- Pb₂TiO₃(TeO₃) (space group R3): HSE06 (remark: without LO-TO splitting) top optical phonon 789 cm⁻¹
- 3C-SiC (space group F-43m): r²SCANh (remark: without LO-TO splitting) top optical phonon 808 cm⁻¹ [experiment: highest zone-centre phonon 797.5 cm⁻¹ (3C (zinc blende), 292 K, FTIR reflectance)]
- ZrMoO₅ (space group P4/nmm): r²SCAN+rVV10 (remark: without LO-TO splitting) top optical phonon 1025 cm⁻¹
- Bi₄As₄O₁₁S (space group P-1): r²SCAN+D4 (remark: without LO-TO splitting) top optical phonon 749 cm⁻¹
- Bi2GeTe4 (space group R-3m): r²SCAN+rVV10 (remark: without LO-TO splitting) top optical phonon 153 cm⁻¹ [experiment: highest zone-centre phonon 152 cm⁻¹ (single crystal, 300 K, Raman scattering)]
- Ge₃SiS₈ (space group P-4): r2SCAN (remark: without LO-TO splitting) top optical phonon 537 cm⁻¹
- LaNb₃O₆ (space group P6₃22): r2SCAN (remark: without LO-TO splitting) top optical phonon 699 cm⁻¹
- lithium tantalate (LiTaO₃) (space group Pnma): r²SCANh (remark: without LO-TO splitting) top optical phonon 844 cm⁻¹
- sodium bismuth titanate (NaBiTi₂O₆) (space group R3): r²SCANh (remark: without LO-TO splitting) top optical phonon 837 cm⁻¹
- scheelite-type lithium lutetium fluoride: r2SCAN (remark: without LO-TO splitting) top optical phonon 488 cm⁻¹
- LiSrAsO₄ (space group P6₃): r2SCAN (remark: without LO-TO splitting) top optical phonon 909 cm⁻¹
- WMoO₆ (space group P2₁/c): r2SCAN (remark: without LO-TO splitting) top optical phonon 1050 cm⁻¹
- NaBa4Sc2B8O18ICl2 (space group P42nm): r2SCAN (remark: without LO-TO splitting) top optical phonon 1424 cm⁻¹
- PTeI (space group R3m): HSE06+D3 (remark: without LO-TO splitting) top optical phonon 340 cm⁻¹
- Ca₂RhVO₆ (space group P2₁/c): r²SCANh (remark: without LO-TO splitting) top optical phonon 780 cm⁻¹